Q: What does DFT-r2SCAN give for HfPd7 (Fm-3m, cubic)?
A: The volume is 15.4 A^3/atom.

Q: What does MACE-MPA-0 (machine-learned potential) give for Sr2SnPbO6 (C2/m, monoclinic)?
A: The volume is 14.6 A^3/atom.

Q: What does DFT-PBEsol give for YAu4Hg2 (I4/mmm)?
A: The volume is 20.0 A^3/atom.

Q: What does DFT-r2SCAN give for CoPdGeSi3 (R3m, rhombohedral)?
A: The volume is 14.6 A^3/atom.

Q: What does r2SCAN+D3(BJ) give for gamma-InSe (-2.4% isotropic strain within the (10-10) plane)?
A: The volume is 28.5 A^3/atom.

Task: estimate the DFT-PBEsol result for Ni2V2O7 (C2/c, monoclinic) (remark: not the ground state).
Answer: volume 12.8 A^3/atom
As measured, Ni2V2O7 (P21/c) has a volume of 11.33 Å³/atom (diffraction).

Task: estimate the MEAM (force field) result for VPd3 (Fmmm).
Answer: volume 14.5 A^3/atom
Experimentally, VPd3 (I4/mmm) has a volume of 14.34 Å³/atom (diffraction).

Q: What does DFT-r2SCAN give for ordered HgSe0.75Te0.25 (R3m, rhombohedral)?
A: The volume is 31.1 A^3/atom.

Q: What does DFT-r2SCAN give for BaOsF6 (R-3m, rhombohedral)?
A: The volume is 14.8 A^3/atom.

Task: estimate the DFT-HSE06 result for In4Ga2AlAs7 (C2, monoclinic) (-0.8% isotropic strain within the (001) plane).
Answer: volume 25.6 A^3/atom

Q: What does BLYP give for Mg3Cd2HgSe6 (P3m1)?
A: The volume is 30.0 A^3/atom.

Task: estimate the DFT-PBEsol result for LaV2O6 (C2/m, monoclinic).
Answer: volume 15.0 A^3/atom